Simulation summary

Q: What does HISS+SOC give for CaSnSeO6 in #149?
A: The computed minimum direct band gap is 5.826 eV, the hole effective mass (harmonic mean over directions) is 4.562 m_0, the G_VRH is 62.31 GPa, the Hill Young's modulus E_H is 159.6 GPa, the elastic constant C11 is 296.3 GPa and the elastic constant C12 is 137.3 GPa.

Task: estimate the GGA-PBEsol result for CsRbLi2S2 (cesium rubidium lithium sulfide) in #99.
Answer: volume 24.3 A^3/atom

Task: estimate the HSE06 result for TaCuGe (tantalum copper germanide) in #194.
Answer: lowest zone-center optical phonon frequency (negative if imaginary) 76.77 1/cm

Task: estimate the r²SCAN result for CsCl-type CoHf (remark: not the ground state; doubtful).
Answer: mean NN distance 2.746 Å

Q: What does GGA-PBEsol give for RbK2LaCl6 (rubidium potassium lanthanum chloride) in #146?
A: The lowest zone-center optical phonon frequency (negative if imaginary) is 51.79 1/cm, the relative permittivity ε_r (electronic contribution, averaged over directions) is 2.463, the directionally averaged long-wavelength refractive index is 1.569 and the optical birefringence (extraordinary minus ordinary) is -0.006.

Q: What does r²SCAN give for ilmenite-type MnGeO3 in R-3?
A: The highest spin magnetic moment among all atomic sites is 4.294 μB.
In experiments on it, the ordered moment is 4.6 μB (for Mn, 4.2 K, time-of-flight neutron powder diffraction).

Q: What does GGA-PBEsol give for Cu3InC (copper indium carbide) in #221?
A: The E_form is 0.40 eV/atom.

Task: estimate the HISS result for WCrSi2C4 in #156 (on the lattice of WMoSi2C4).
Answer: computed band gap 0.00 eV

Q: What does GGA-PBEsol give for Be2ZnHgS4 (beryllium zinc mercury sulfide) in #111 (+1% biaxial strain in the (001) plane)?
A: The volume is 18.0 A^3/atom.

Task: estimate the HSE06+D3(BJ) result for CdI2-type HfS2 (+3.6% uniaxial strain along [1-100], other dimensions held).
Answer: computed band gap 1.91 eV
When unstrained HfS2 (P-3m1) is measured, the band gap is 1.96 eV.

Q: What does LDA give for CaO in P63/mmc (+1.5% biaxial strain in the (0001) plane)?
A: The volume is 13.3 A^3/atom.
Experimentally, unstrained CaO (Fm-3m) has a volume of 13.92 Å³/atom (300 K, diffraction).

Task: estimate the r2SCAN+rVV10 result for Hf2CrN3 (hafnium chromium nitride) in #71 (remark: doubtful: it includes the strain energy of another functional's geometry).
Answer: E_form -1.58 eV/atom

Task: estimate the r2SCAN-L result for Ge2SeS in #26 (remark: doubtful: it includes the strain energy of another functional's geometry).
Answer: mixing energy relative to GeSe and GeS in the Pnma structure 5.837 meV per atom

Task: estimate the BLYP result for AlAsO4 in Cmmm.
Answer: relative permittivity ε_r (electronic contribution, averaged over directions) 3.856 and directionally averaged long-wavelength refractive index 1.964
Experiment gives AlAsO4 (trigonal, P3121) a refractive index of 1.596 (at 589.6 nm).

Q: What does GGA-PBEsol give for RbPI6 in #12?
A: The computed band gap is 0.00 eV.

Q: What does r²SCAN give for paramontroseite VO2?
A: The first-shell O bond distance (max.) is 2.085 Å.